First-principles data

Calculations on zincblende InAs with BLYP yield a volume per atom of 31 Å³ per atom. Measurements on it find a volume of 27.79 Å³/atom (diffraction).
Calculations on pyrite FeS2 in No. 205 with vdW-DF-cx yield a volume per atom of 13 Å³ per atom. Experimentally, FeS2 (Pa-3) has a volume of 13.24 Å³/atom (diffraction).
With revPBE, we obtain for monoclinic NbSe3 in No. 11 (remark: it relaxed far from the starting structure) a volume per atom of 29 Å³ per atom. Measurements on it find a volume of 21.30 Å³/atom (diffraction).
Calculations on monoclinic LaSbS2Br2 in No. 14 with PBE+D3 yield a volume per atom of 27 Å³ per atom. Experiment gives LaSbS2Br2 (P21/c) a volume of 28.48 Å³/atom (diffraction).
With B3LYP, we obtain for MnPS3 in C2/m (remark: it relaxed far from the starting structure) a volume per atom of 36 Å³ per atom.
Calculations on chalcopyrite AlCuS2 with HSEsol yield a volume per atom of 18 Å³ per atom. Measurements on AlCuS2 (I-42d) find a volume of 18.57 Å³/atom (diffraction).
With revTPSS, we obtain for spinel Cr2ZnSe4 a volume per atom of 21 Å³ per atom.
Calculations on perovskite KCoF3 in Pm-3m with optB86b-vdW yield a volume per atom of 13 Å³ per atom. Measurements on KCoF3 (Pm-3m) find a volume of 13.49 Å³/atom (diffraction).